DFT results

| formula | space group | system | functional | remark | result | experiment |
|---|---|---|---|---|---|---|
| HfTiRu2O8 | P2/m | -1.2% uniaxial strain along [100] | r2SCAN | - | strain energy per atom 0.674 meV/atom; applied uniaxial stress (σ > 0 for tension) -1.458 GPa | - |
| LaKO2 | R-3m | 10 GPa | PBEsol | - | cell volume per atom 19 A^3/atom | LaKO2 (R-3m) at ambient pressure: volume = 18.49 Å³/atom (diffraction) |
| Ni8In2Se | P4/mmm | constrained to the Pd8In2Se lattice | LDA | - | mean nearest-neighbor separation 2.634 Å; mean radius of the first coordination shell around the nickel site 2.772 Å | - |
| gahnite (ZnAl2O4) | - | +1.2% (001) biaxial strain | HSE06@PBE | - | theoretical bandgap energy 5.9 eV | - |
| TaNb3C4 | Pmm2 | +1.2% (100) biaxial strain | PBEsol | - | unit cell dimension a 3.099 Å; unit cell dimension b 10.80 Å; length of lattice vector c 5.472 Å; density 9.207 g cm⁻³; mean nearest-neighbor separation 2.220 Å; minimum distance from Nb to its nearest neighbors 2.189 Å | - |
| Ge3N4 | I-43d | - | PBE | - | total-energy difference E − E_P63/m 58.42 meV/atom | - |
| CrAlHfN3 | I4mm | - | WC | doubtful: it includes the strain energy of another functional's geometry | enthalpy of formation -1.2 eV atom⁻¹ | - |
| V2Mo2O11 | R-3m | -1.5% uniaxial strain along [0001] | PBE+D3(BJ) | - | cell volume per atom 14 A^3/atom | - |
| ZrSi4C5 | R3m | - | PET-OMAD-S (machine-learned potential) | - | cell volume per atom 11 A^3/atom | - |
| Sr2LaRuO6 | R-3 | - | vdW-DF | - | magnetic moment 0.3 μB per atom | - |
| CsCdF3 | Pm-3m | constrained to the CsPbF3 lattice | PBE | doubtful | softest optical mode frequency at q = 0 (negative if unstable) -36.99 cm^-1 | - |
| GeSi7 | Amm2 | - | PBEsol | - | cell volume per atom 20 A^3/atom | - |
| Fe4PtNi3 | C2/m | +1% (001) biaxial strain | PBE | - | longest Fe–neighbour distance in the first coordination sphere 2.654 Å; εzz (z normal to the (001) plane) -1.064 % | - |
| ZnTiCTe | R3m | - | SevenNet-l3i5 (machine-learned potential) | without LO-TO splitting | maximum zone-center phonon frequency (no LO-TO splitting) 803 cm^-1 | - |
| ZrTaVSi6 | P2 | - | r2SCAN+rVV10 | - | density of states within about 0.2 eV of the Fermi energy 0.249 states/eV per atom | - |
| ZnCo2Ge | Fm-3m | - | PBE | - | density of states within about 0.2 eV of the Fermi energy 0.682 states/eV per atom; average electron speed at the Fermi level 2.506 10⁵ m/s; near-EF spin polarization 18.61 %; largest local spin magnetic moment μ_spin 0.079 μ_B | - |
| Li2HOI | Pnma | - | PET-MAD-S 1.6+D3(BJ) (machine-learned potential) | doubtful: it relaxed to a cell whose proportions differ from the given one's by over 8% | cell volume per atom 18 A^3/atom | volume = 19.12 Å³/atom (diffraction) |
| La2NiTiO6 | P4/mmm | constrained to the La2NiHfO6 lattice | PBE | - | density of states within about 0.2 eV of the Fermi energy 0.186 states/eV per atom; near-EF spin polarization -2.13 %; largest local spin magnetic moment μ_spin 1.046 μ_B | unstrained La2NiTiO6 (P21/c): ordered moment = 2.05 μB (for Ni, 1.5 K, neutron powder diffraction) |
| MgLu2S4 | Fd-3m | - | PBEsol | - | cell volume per atom 23 A^3/atom | volume = 23.44 Å³/atom (diffraction) |
| ScCu3In2O6 | C2/m | - | PBEsol | - | minimum distance from O to its nearest neighbors 1.821 Å; longest O–neighbour distance in the first coordination sphere 1.821 Å | - |
| PtNiGeSi | Pm | +1.5% (001) biaxial strain | PBE | - | density of states within about 0.2 eV of the Fermi energy 0.341 states/eV per atom; strain energy per atom 4.497 meV/atom; mean in-plane normal stress in the tension-positive convention 3.277 GPa | - |
| MgZnSe2 | P3m1 | - | PBEsol | - | softest optical mode frequency at q = 0 (negative if unstable) 49.95 cm^-1; relative permittivity εr (electronic contribution, averaged over directions) 5.979 | - |
| Si | - | free-standing 2D crystal | PBE | without LO-TO splitting | maximum zone-center phonon frequency (no LO-TO splitting) 586 cm^-1 | - |
| CuInS2 | C2/m | - | PET-MAD-S 1.6 (machine-learned potential) | - | enthalpy of formation -0.5 eV atom⁻¹ | CuInS2 (I-42d): formation enthalpy = -0.5744 eV/atom |
| cotunnite-type TiO2 | Pnma | - | PBEsol | - | softest optical mode frequency at q = 0 (negative if unstable) 128.5 cm^-1; relative permittivity εr (electronic contribution, averaged over directions) 9.545; polarization-averaged long-wavelength refractive index 3.090 | TiO2 (phase not stated): refractive index = 2.71 (average index); TiO2 (rutile, P42/mnm): electronic permittivity = 7.37 (weighted mean over directions) |
| Y3BiO4Se2 | Amm2 | +1% (010) biaxial strain | PET-MAD-S 1.6 (machine-learned potential) | - | cell volume per atom 18 A^3/atom | - |
| W2MoO9 | Cmmm | - | r2SCAN | - | unit cell dimension a 7.404 Å; unit cell dimension b 12.80 Å; length of lattice vector c 3.804 Å; density 5.598 g cm⁻³; mean nearest-neighbor separation 1.902 Å; minimum distance from O to its nearest neighbors 1.899 Å | - |
| Zr3HfO8 | Pmm2 | - | LDA | - | cell volume per atom 11 A^3/atom | - |
| Ta3Nb4N7 | I4/mmm | ordering with I4/mmm symmetry, 38% of pairs unlike | PET-OMat-S (machine-learned potential) | - | E − E(I4/mmm order, 57% unlike pairs) 8.421 meV/atom | - |
| InGaN2 | P3m1 | +2% (0001) biaxial strain | GFN1-xTB (tight binding) | - | softest optical mode frequency at q = 0 (negative if unstable) 78.67 cm^-1 | - |
| NiO | - | free-standing 2D crystal, ε_biax = -1% in plane | MS2 | - | work function φ 4.7 eV | - |
| GaLuO3 | Imm2 | - | r2SCAN+D3(BJ) | doubtful | harmonic average of the effective mass of holes over crystal directions 1.499 m0 | - |